DFT results

Compound, Space group, Case, measured, Method, Formation energy from the elements [eV per atom]
Y6Bi17HfO36, "P1, triclinic", -, -, r2SCAN, -2.0
Li2Gd2Sb2Se9, "Pbam, orthorhombic", -, -, r²SCAN+rVV10, -1.1
Nb4W5, "I4/mmm, tetragonal", -, -, r2SCAN, 0.0
Sc5HfN6, C2/m, -, -, r2SCAN, -2.2
TbB, "R-3m, rhombohedral", -, -, r²SCAN+rVV10, -0.5
WTe3O12, R-3c, -, -, HSE06, -1.1
Tl2Mo2TeO9, C2/c, -, -, r²SCAN+rVV10, -1.7
Ti5Te4, I4/m, no spin, -, r²SCAN+rVV10, -0.8
RbBi2Br7, P-1, -, -, r²SCAN+rVV10, -1.1
CuIn31Te16S32, "Cm, monoclinic", -, -, r²SCAN+rVV10, -0.6
Ca2Pd10H, "Cmm2, orthorhombic", -, -, r2SCAN, -0.4
Ba2Hf3S8, "C2/m, monoclinic", -, -, r²SCAN+rVV10, -2.0
marcasite-type OsTe2, -, -, -, r2SCAN, -0.1
CaHfSi2O7, "C2, monoclinic", -, -, HSE06, -3.2
NaCuTe, "P63/mmc, hexagonal", -, -, r²SCAN+rVV10, -0.6
Ti3Zn2Ga, "Cmmm, orthorhombic", -, -, PBEsol, -0.3
Hf2TaC3, C2/m, -, -, r2SCAN, -1.0
GaSbO4, "Cmmm, orthorhombic", -, -, HSE06, -1.6
Sc6RhTe2, "P-62m, hexagonal", -, -, r2SCAN, -0.9
Ba3ZnO4, R-3c, -, -, r²SCAN+rVV10, -2.6
PtTl, "P6/mmm, hexagonal", without spin polarization, -, r2SCAN, -0.2
BiTaO4, P-1, -, -, r²SCAN+rVV10, -2.5
Sm16MoZn7Sb32, I-42m, -, -, r²SCAN+rVV10, -0.8
B2 ScPd, -, -, formation enthalpy -179 kJ/mol, r²SCAN+rVV10, -0.9